K3FeO2 (P41212): theory against experiment

Volume. Calculations give 22.18 Å³/atom with r²SCAN. In the lab it is 21.39 Å³/atom (diffraction).

Lattice constant a. Calculations give 6.045 Å with GGA-PBEsol. In the lab it is 6.041 Å (diffraction).

Lattice constant c. Calculations give 14.3 Å with GGA-PBEsol. Experiment gives 14.068 Å (diffraction).